Calculated properties

## Y5GeBi4 [I4/m]
r²SCAN+rVV10 results
shear modulus of elasticity: 31.9 GPa
modulus of elasticity in tension: 81.6 GPa
ν: 0.28
mass density: 7.51 g/cm^3
bulk modulus −V(∂P/∂V): 62.1 GPa
universal elastic anisotropy index: 1.9

## V3CoRh2 [Cmmm]
DFT-r2SCAN results
shear modulus of elasticity: 86.7 GPa
modulus of elasticity in tension: 229 GPa
ν: 0.32
mass density: 8.92 g/cm^3
bulk modulus −V(∂P/∂V): 210 GPa
universal elastic anisotropy index: 1.1

## Sc2CuSi2 [C2/m]
DFT-r2SCAN results
shear modulus of elasticity: 74.9 GPa
modulus of elasticity in tension: 184 GPa
ν: 0.23
mass density: 4.21 g/cm^3
bulk modulus −V(∂P/∂V): 114 GPa
universal elastic anisotropy index: 0.09

## BaHf4Te8 [R-3m]
r²SCAN+rVV10 results
shear modulus of elasticity: 18.7 GPa
modulus of elasticity in tension: 46.2 GPa
ν: 0.23
mass density: 6.76 g/cm^3
bulk modulus −V(∂P/∂V): 26.6 GPa
universal elastic anisotropy index: 1.7

## BiSe2 [C2/m]
r²SCAN+rVV10 results
shear modulus of elasticity: 15.2 GPa
modulus of elasticity in tension: 39.2 GPa
ν: 0.29
mass density: 7.29 g/cm^3
bulk modulus −V(∂P/∂V): 28.8 GPa
universal elastic anisotropy index: 2.4

## CaIrO3 [P6322]
DFT-r2SCAN results
shear modulus of elasticity: 44.6 GPa
modulus of elasticity in tension: 118 GPa
ν: 0.33
mass density: 6.89 g/cm^3
bulk modulus −V(∂P/∂V): 110 GPa
universal elastic anisotropy index: 1.4
observed: CaIrO3 (Cmcm): bulk modulus = 181 GPa (single crystal, single-crystal compression to 8 GPa)

## K2SnO2 [P212121]
DFT-r2SCAN results
shear modulus of elasticity: 17.3 GPa
modulus of elasticity in tension: 42.2 GPa
ν: 0.22
mass density: 3.50 g/cm^3
bulk modulus −V(∂P/∂V): 24.6 GPa
universal elastic anisotropy index: 0.25

## Ca2Pd2Sn3 [C2/m]
DFT-r2SCAN results
shear modulus of elasticity: 29.8 GPa
modulus of elasticity in tension: 78.3 GPa
ν: 0.31
mass density: 6.65 g/cm^3
bulk modulus −V(∂P/∂V): 68.5 GPa
universal elastic anisotropy index: 0.62

## SrPS4 [P-1]
r²SCAN+rVV10 results
shear modulus of elasticity: 9.6 GPa
modulus of elasticity in tension: 25.7 GPa
ν: 0.34
mass density: 2.76 g/cm^3
bulk modulus −V(∂P/∂V): 26.5 GPa
universal elastic anisotropy index: 5.5

## Bi2SnTe4 [R-3m]
r²SCAN+rVV10 results
shear modulus of elasticity: 20.9 GPa
modulus of elasticity in tension: 51.4 GPa
ν: 0.23
mass density: 7.29 g/cm^3
bulk modulus −V(∂P/∂V): 30.1 GPa
universal elastic anisotropy index: 1.8
observed: density = 7.49 g/cm³ (trigonal, calculated from lattice parameters), bulk modulus = 35 GPa (synchrotron powder XRD in a diamond anvil cell)

## CaNi [R-3m]
r²SCAN+rVV10 results
shear modulus of elasticity: 16.5 GPa
modulus of elasticity in tension: 42.8 GPa
ν: 0.30
mass density: 3.37 g/cm^3
bulk modulus −V(∂P/∂V): 33.1 GPa
universal elastic anisotropy index: 2.9

## BaV7O9 [P4/mmm]
r²SCAN+U results
shear modulus of elasticity: 109 GPa
modulus of elasticity in tension: 268 GPa
ν: 0.23
mass density: 5.52 g/cm^3
bulk modulus −V(∂P/∂V): 165 GPa
universal elastic anisotropy index: 0.25